crystal, space group, case, functional, remark, result, experiment
trigonal Al3PN2, P3m1, -, DFT-PBEsol, without LO-TO splitting, highest Γ-point phonon frequency 693 cm-1, -
ZrPt3, P63/mmc, -, DFT-PBEsol, doubtful, N(E) within ~0.2 eV of EF 0.208 states/eV per atom, -
trigonal TaVMoP3, P3m1, -, PET-OMat-S (machine-learned potential), -, K0 187 GPa, -
Ga2InAs2Sb, I-4m2, -, DFT-r2SCAN, -, cell volume per atom 26.7 Å³/atom, -
wurtzite ZnS, -, -, DFT (LDA), -, cell volume per atom 18.7 Å³/atom, volume = 19.81 Å³/atom (diffraction)
antifluorite Na2S, Fm-3m, "+2% biaxial strain in the (001) plane, other dimensions held", GW (G0W0 from PBE), -, calculated energy band gap 4.03 eV, -
hexagonal HfMoN2, P-6m2, -, DFT-PBEsol, -, ρ 11.70 g/cm³; average nearest-neighbour interatomic distance 2.189 Å; cell length a 2.928 Å; c-axis lattice parameter 5.780 Å; average nearest-neighbor distance at the 6-coordinate Mo site 2.152 Å, -
AuSn2, Fm-3m, -, DFT-PBE, -, enthalpy of formation -0.07 eV/atom, AuSn2 (Pbca): formation enthalpy = -10.14 kcal/mol (298.15 K)
white tin (Sn), -, -, DFT-r2SCAN, -, cell volume per atom 27.6 Å³/atom, volume = 27.05 Å³/atom (diffraction)
cubic CsRb3I4, Pm-3m, -, PET-OMAD-S (machine-learned potential), -, transverse wave speed cT in a polycrystalline solid 1.099 km s⁻¹; elastic-constant Debye temperature TD 98.74 K, -
L12 ZrIr3, Pm-3m, -, DFT-PBE, -, cell volume per atom 15.7 Å³/atom, volume = 15.29 Å³/atom (diffraction)
RbCl, R-3m, -, DFT-PBEsol, -, K0 20 GPa, "RbCl (NaCl structure, Fm-3m): bulk modulus = 15.6 GPa (298 K, adiabatic)"